DFT results

HSE06 predicts that a nanosheet of 3R-MoSe<sub>2</sub> (2-layer) (remark: doubtful) has a CBM depth below vacuum of 3.83 eV.
mBJ gives NbLuO<sub>4</sub> (P2<sub>1</sub>) a calculated band gap of 3.66 eV.
PBEsol predicts that a neutral zinc vacancy (V<sub>Zn</sub>) in ordered Mg<sub>0.5</sub>Zn<sub>0.5</sub>O (P3m1) (-4.5% biaxial strain in the (0001) plane, 36-atom supercell) has a mean outward relaxation of the nearest neighbours around the defect of 0.179 angstrom and a maximum change in position of a host atom of 0.369 angstrom.
PET-OMat-S+D3(BJ) (machine-learned potential) predicts that BiInS3 (Cm) has a VRH shear modulus G of 19.95 GPa, an isotropic Young's modulus in the Voigt–Reuss–Hill (VRH) scheme of 51.02 GPa, a frequency of the highest optical mode at Γ in the computed cell of 321.1 1/cm and a Poisson's ratio ν<sub>H</sub> in the Hill approximation of 0.279.
MACE-MPA-0 (machine-learned potential) gives neutral interstitial boron (B<sub>i</sub>) in half-Heusler BiPtLa (relative to the pure elements, supercell of 24 atoms) a defect formation enthalpy ΔH<sub>f</sub> of 2.94 eV.
SevenNet-l3i5 (machine-learned potential) gives NbTaCP (P-6m2) a minimum optical phonon frequency ω<sub>min</sub> at the Γ point (imaginary modes negative) of -100.2 1/cm.
PBEsol predicts that a cobalt-on-copper substitution (Co<sub>Cu</sub>) in Sn<sub>2</sub>Ni<sub>2</sub>CuAu<sub>3</sub> (Amm2) (1 in every 4 substituted) has a DOS within ~0.4 eV of E<sub>F</sub> of 0.568 states/eV per atom, a spin polarization around the Fermi energy of -11.33 %, a net μ<sub>spin</sub> per cell of 1.54 μB and a maximum atom-resolved spin moment of 1.230 μB.
PET-OMat-S (machine-learned potential) gives the (11-20) surface plane of AlGaO<sub>3</sub> (R3c) (thickness t = 4.9 Å) a surface energy of 1.47 J/m².
PBE+D3(BJ) gives a neutral S vacancy (next to 3 W) in NbWS4 (P-6m2) (24-atom cell, from the pure elements) a defect formation enthalpy ΔH<sub>f</sub> of 3.78 eV.
LDA predicts that ZrNCl (R-3m) has an E<sub>f</sub> of -2.25 eV/atom.
PET-OMat-S+D3(BJ) (machine-learned potential) gives a nanosheet of Sn<sub>3</sub>ZrSe<sub>8</sub> (P-3m1) (1L nanosheet) an E<sub>f</sub> of -0.48 eV/atom.
PBE predicts that the (010) surface plane of GeSi<sub>2</sub>N<sub>4</sub> (P2<sub>1</sub>/m) (thickness t = 4.4 Å) has an IP of 5.94 eV.
vdW-DF-cx predicts that SnHf<sub>3</sub>Si<sub>2</sub>Ge<sub>2</sub>O<sub>16</sub> (Pmm2) has a harmonic average of the effective mass of holes over crystal directions of 1.640 m₀.
MACE-MPA-0 (machine-learned potential) gives Zn<sub>3</sub>CdMg<sub>2</sub>O<sub>6</sub> (P3m1) an elastic stiffness constant C<sub>44</sub> of 56.10 GPa.
PBE gives the (100) surface plane of LiSiNO (Pca2<sub>1</sub>) (thickness t = 7.9 Å) an IP of 5.99 eV.
rev-vdW-DF2 gives a neutral scandium vacancy (V<sub>Sc</sub>) in ScGe<sub>2</sub>SbTe<sub>5</sub> (P3m1) (relative to the pure elements, supercell of 36 atoms) a defect formation enthalpy ΔH<sub>f</sub> of 4.28 eV.
Experimentally, SiO2 (phase not stated) has an electron affinity of 0.9 eV. PBEsol gives the (001) surface plane of alpha-cristobalite SiO<sub>2</sub> (thickness t = 5.3 Å) a CBM depth below vacuum of 4.63 eV.
HSE06 predicts that the (010) surface of TaNbAs2 (Imm2) (3.4 Å film) has a CBM depth below vacuum of 4.84 eV.
r2SCAN predicts that the (010) surface of Pd4Ni2Si3 (Amm2) (21.2 Å film) has a DOS within ~0.2 eV of E<sub>F</sub> of 0.243 states/eV per atom.
PBEsol gives a neutral zirconium vacancy (V<sub>Zr</sub>) in a sheet of ZrHfO<sub>3</sub>Te (relative to the pure elements, supercell of 24 atoms) (remark: doubtful) a defect formation enthalpy ΔH<sub>f</sub> of 3.83 eV.
PBE gives a neutral tantalum vacancy (Vac<sub>Ta</sub>) (site 4 of 4) in VTa<sub>2</sub>N<sub>3</sub> (P3) (36-atom host supercell) a mean outward relaxation of the nearest neighbours around the defect of 0.059 angstrom and a maximum change in position of a host atom of 0.177 angstrom.
PBEsol predicts that a neutral Al-on-Ga antisite in GaAlN2 (P3m1) (36-atom cell) has a calculated largest gap near E<sub>F</sub> of 2.822 eV and a calculated energy gap between occupied and unoccupied states of 2.822 eV.
Experiment gives undoped ZrBaO3 (perovskite, Pm-3m) a band gap of 5.0 eV (powder, optical spectroscopy). PBEsol gives a neutral barium vacancy (V<sub>Ba</sub>) in cubic perovskite ZrBaO<sub>3</sub> (35-atom host supercell) a calculated largest gap near E<sub>F</sub> of 3.311 eV and a calculated energy gap between occupied and unoccupied states of 0.000 eV.
PBE gives a nitrogen-on-oxygen substitution (N<sub>O</sub>) (site 1 of 4) in PbSrGeO<sub>4</sub> (P2<sub>1</sub>2<sub>1</sub>2<sub>1</sub>) (1 in every 16 substituted) a ΔE<sub>sub</sub> of 4.74 eV.
Experimentally, the (111) surface of Fe (Im-3m) has a work function of 4.81 eV (bcc, single crystal, (111) face, photoemission). PBEsol gives the (111) surface plane of bcc Fe (Im-3m) (thickness t = 4.0 Å) a vacuum work function of 4.02 eV.
PBEsol predicts that the (100) surface plane of ordered Zr<sub>0.5</sub>Ti<sub>0.5</sub>Si (Pmn2<sub>1</sub>) (thickness t = 7.4 Å) has a vacuum work function of 3.78 eV.
When Cu2As (P4/nmm) is measured, the volume is 14.21 Å³/atom (diffraction). MACE-MPA-0 (machine-learned potential) gives Cu<sub>2</sub>As (P4/nmm) an atomic volume of 14.5 Å3/atom.
PBEsol gives Bi substituting for S in CaPbS2 (R-3m) (1 in 14) a ΔE<sub>sub</sub> of 3.42 eV.
PBEsol gives the (100) surface plane of ordered Hf<sub>0.5</sub>Zr<sub>0.5</sub>Au<sub>2</sub> (C2/m) (thickness t = 8.7 Å) a DOS within ~0.2 eV of E<sub>F</sub> of 0.733 states/eV per atom.
PBE+D3(BJ) gives a nanosheet of SnHfS<sub>2</sub>Se<sub>2</sub> (Pm) (1L nanosheet) a mean distance to the closest neighbouring atom of 2.582 angstrom, a thickness between the outermost atoms of 3.117 angstrom, a lattice parameter a of 3.663 angstrom and a lattice parameter b of 6.547 angstrom.
PBE gives neutral interstitial copper (Cu<sub>i</sub>) in ordered Ge<sub>2.5</sub>Si<sub>0.5</sub>N<sub>4</sub> (I-4) (relative to the pure elements, supercell of 28 atoms) (remark: doubtful: it includes the strain energy of another functional's geometry) a defect formation enthalpy ΔH<sub>f</sub> of 6.13 eV.
r2SCAN predicts that AgCuAs2S2 (Pmn21) (remark: doubtful: it includes the strain energy of another functional's geometry) has an E<sub>f</sub> of -0.18 eV/atom.